Simulation summary

| formula | symmetry | case | theory | remark | result | measured |
|---|---|---|---|---|---|---|
| monoclinic Ti2ZrMoSi4 | #6 | [100] axis strained uniaxially by +1.2% | GGA-PBE | - | lattice constant a 5.121 Å; lattice constant b 3.693 Å; lattice constant c 6.557 Å; density 5.295 g/cm³; mean distance to the nearest neighbour 2.510 Å; shortest distance from Si to its first shell of neighbours 2.404 Å | - |
| cubic Si4C3Ge | #215 | - | GGA-PBE | - | lattice constant a 4.698 Å; density 3.538 g/cm³; mean distance to the nearest neighbour 2.010 Å | - |
| monoclinic ordered Ga0.4Al0.6Sb | #8 | - | GGA-PBE | - | lattice constant a 14.60 Å; lattice constant b 4.408 Å; lattice constant c 10.78 Å; density 4.565 g/cm³; mean distance to the nearest neighbour 2.694 Å; β of the conventional cell 119.6 ° | - |
| trigonal SnReSe4 | #164 | - | rev-vdW-DF2 | - | lattice constant a 3.698 Å; lattice constant c 11.76 Å; density 7.399 g/cm³; mean distance to the nearest neighbour 2.633 Å; shortest distance from Sn to its first shell of neighbours 2.702 Å; longest distance from Sn to its first shell of neighbours 2.702 Å | - |
| tetragonal K2CoNiF6 | #123 | -0.5% (001) biaxial strain | GGA-PBEsol | doubtful: the run may have ended in a false, metastable or unconverged electronic or spin state | lattice constant a 3.974 Å; lattice constant c 8.112 Å; density 4.017 g/cm³; mean distance to the nearest neighbour 2.156 Å; shortest distance from Co to its first shell of neighbours 1.987 Å; longest distance from Co to its first shell of neighbours 2.041 Å | - |
| trigonal Mo4Cr4CN7 | #156 | - | GGA-PBE | doubtful | lattice constant a 2.784 Å; lattice constant c 21.79 Å; density 7.969 g/cm³; mean distance to the nearest neighbour 2.080 Å; shortest distance from Cr to its first shell of neighbours 2.034 Å; longest distance from Cr to its first shell of neighbours 2.067 Å | - |
| HfTiGe2Si2 | C2 | -1.2% biaxial strain in the (001) plane | GGA-PBEsol | - | lattice constant a 4.934 Å; lattice constant b 8.423 Å; lattice constant c 5.055 Å; density 7.739 g/cm³; mean distance to the nearest neighbour 2.615 Å; shortest distance from Si to its first shell of neighbours 2.604 Å | - |
| monoclinic ordered Sn0.4Ge0.6Se | #12 | -1% (001) biaxial strain | GGA-PBEsol | - | lattice constant a 13.32 Å; lattice constant b 3.993 Å; lattice constant c 9.952 Å; density 6.131 g/cm³; mean distance to the nearest neighbour 2.790 Å; shortest distance from Sn to its first shell of neighbours 2.862 Å | - |
| rhombohedral BiSb3Te6 | #160 | [1-100] axis strained uniaxially by -0.5% | PBE+D3(BJ) | - | lattice constant a 4.285 Å; lattice constant c 60.07 Å; density 6.966 g/cm³; mean distance to the nearest neighbour 3.045 Å; shortest distance from Bi to its first shell of neighbours 3.056 Å; longest distance from Bi to its first shell of neighbours 3.229 Å | - |
| Zr2NiZnAl2 | C2/m | -3% biaxial strain in the (001) plane | GGA-PBEsol | - | lattice constant a 9.600 Å; lattice constant b 3.694 Å; lattice constant c 5.388 Å; density 6.268 g/cm³; mean distance to the nearest neighbour 2.517 Å; shortest distance from Zr to its first shell of neighbours 2.734 Å | - |
| tetragonal Sr2BiNbO6 | #87 | pressure: 5 GPa | GGA-PBEsol | - | lattice constant a 5.761 Å; lattice constant c 8.495 Å; density 6.751 g/cm³; mean distance to the nearest neighbour 2.118 Å; shortest distance from Sr to its first shell of neighbours 2.551 Å; longest distance from Sr to its first shell of neighbours 2.551 Å | - |
| C15 ScAl2 | #227 | - | GGA-PBEsol | - | lattice constant a 7.530 Å; density 3.077 g/cm³; mean distance to the nearest neighbour 2.816 Å; shortest distance from Sc to its first shell of neighbours 3.122 Å; longest distance from Sc to its first shell of neighbours 3.261 Å | a = 7.58 Å (Cu2Mg type), density = 3.017 g/cm³ (X-ray density) |
| monoclinic Mn2FeNi | #10 | +0.8% (001) biaxial strain | GGA-PBE | doubtful | lattice constant a 4.403 Å; lattice constant b 2.545 Å; lattice constant c 4.374 Å; density 8.104 g/cm³; mean distance to the nearest neighbour 2.509 Å; shortest distance from Ni to its first shell of neighbours 2.509 Å | - |
| monoclinic ordered In0.75Ga0.25P0.5As0.5 | #8 | - | GGA-PBE | - | lattice constant a 14.01 Å; lattice constant b 4.209 Å; lattice constant c 7.303 Å; density 4.899 g/cm³; mean distance to the nearest neighbour 2.533 Å; β of the conventional cell 99.90 ° | - |
| tetragonal LaFeSi | #129 | [110] axis strained uniaxially by +1% | GGA-PBEsol | - | lattice constant a 4.065 Å; lattice constant c 6.990 Å; density 6.408 g/cm³; mean distance to the nearest neighbour 2.535 Å; shortest distance from La to its first shell of neighbours 2.983 Å; longest distance from La to its first shell of neighbours 3.283 Å | unstrained LaFeSi (tetragonal layered 111-type, P4/nmm): a = 4.11, c = 7.16 Å (powder X-ray diffraction) |
| ScIn2GaO6 | R3 | - | GGA-PBE | - | lattice constant a 5.394 Å; lattice constant c 14.44 Å; density 6.029 g/cm³; mean distance to the nearest neighbour 2.054 Å | - |
| tetragonal ordered CdSe0.5Te0.5 | #115 | -0.8% (001) biaxial strain | GGA-PBEsol | - | lattice constant a 4.423 Å; lattice constant c 6.339 Å; density 5.778 g/cm³; mean distance to the nearest neighbour 2.690 Å; shortest distance from Se to its first shell of neighbours 2.659 Å; longest distance from Se to its first shell of neighbours 2.659 Å | - |
| orthorhombic WTiO4 | #65 | -1% (010) biaxial strain | GGA-PBE | - | lattice constant a 6.618 Å; lattice constant b 6.954 Å; lattice constant c 2.846 Å; density 7.497 g/cm³; mean distance to the nearest neighbour 1.980 Å; shortest distance from W to its first shell of neighbours 1.956 Å | - |
| tetragonal PbSnO2 | #129 | - | rev-vdW-DF2 | - | lattice constant a 3.928 Å; lattice constant c 10.01 Å; density 7.696 g/cm³; mean distance to the nearest neighbour 2.279 Å | - |
| tetragonal Ba2PbSnO6 | #123 | - | r²SCAN | - | lattice constant a 5.963 Å; lattice constant c 4.215 Å; density 7.718 g/cm³; mean distance to the nearest neighbour 2.256 Å; shortest distance from Sn to its first shell of neighbours 2.055 Å; longest distance from Sn to its first shell of neighbours 2.107 Å | - |
| tetragonal Mg2Mn5GeC2 | #127 | - | GGA-PBE | - | lattice constant a 9.017 Å; lattice constant c 2.802 Å | - |
| rhombohedral Cs2LiScCl6 | #166 | +1.2% (10-10) biaxial strain | GGA-PBEsol | - | lattice constant a 7.189 Å; lattice constant c 35.99 Å; density 3.249 g/cm³; mean distance to the nearest neighbour 2.704 Å; shortest distance from Sc to its first shell of neighbours 2.470 Å; longest distance from Sc to its first shell of neighbours 2.482 Å | unstrained Cs2LiScCl6 (12L, R-3m): a = 7.3, c = 36.01 Å (powder X-ray diffraction) |
| CuPt-ordered GaP0.5As0.5 | - | - | LDA | - | lattice constant a 3.885 Å; lattice constant c 19.05 Å; density 4.908 g/cm³; mean distance to the nearest neighbour 2.358 Å | - |
| trigonal Na2NiO2F | #164 | - | PBE+U | - | lattice constant a 3.062 Å; lattice constant c 16.22 Å | - |